Computed values

[PBEsol] tetragonal SrRuO3 [#140], under biaxial strain of +1% in the (110) plane: net magnetization = 0.33 Bohr magnetons per atom [measured: unstrained SrRuO3 (orthorhombic): saturation moment per atom = 0.28 μB (low temperature)]
[r2SCAN] monoclinic Ta5MoC6 [#12]: volume per atom = 11.0 A^3/atom
[PET-OMat-S (machine-learned potential)] rhombohedral PbSi4Ge5 [#160] (remark: without LO-TO splitting): highest phonon wavenumber at q = 0 (without LO–TO splitting) = 386 cm^-1
[PET-OMat-S (machine-learned potential)] PbO [P42/mmc]: bulk modulus B0 = 55 GPa [measured: PbO (massicot, Pbcm): bulk modulus = 23 GPa (isothermal)]
[r2SCAN] orthorhombic Ni3B [#62], +2.4% [010] uniaxial strain: a = 5.107 Å, b = 6.714 Å, cell length c = 4.308 Å, mass density = 8.406 g/cm^3, average nearest-neighbor distance = 2.003 Å, d_min(B–first shell) = 2.001 Å [measured: Ni3B (Pnma): a = 5.227, b = 6.613, c = 4.39 Å (powder XRD, on the paper's own axes); unstrained Ni3B (Pnma): density = 8.19 g/cm³ (X-ray)]
[PBE+U] monoclinic Y2MnVO6 [#14]: net magnetization = 0.60 Bohr magnetons per atom
[optB88-vdW] orthorhombic InGa3P3Sb [#25]: volume per atom = 24.7 A^3/atom
[GFN1-xTB (tight binding)] tetragonal ordered Sn0.5Ge0.5C3 [#111] (remark: doubtful): harmonic mean of the directional hole effective masses = 0.968 m_e
[PBEsol] spinel Y2CdS4 [Fd-3m], at 0.5 GPa: volume per atom = 24.5 A^3/atom
[PBEsol] monoclinic TaNbO5 [#11], under biaxial strain of -0.8% in the (001) plane: conduction-band effective mass = 0.56 m_e
[PET-OMat-S (machine-learned potential)] hexagonal LuLaIr6B4 [#191], -3% [0001] uniaxial strain: E_strained − E_unstrained = 5.814 meV per atom, longitudinal stress in uniaxial tension (+) or compression (−) = -4.487 GPa
[HSE06] tetragonal TiZrCrN3 [#107] (remark: doubtful: differences from other cells or methods may come from unequal k-meshes, smearings or other settings): maximum local spin moment = 2.640 μ_B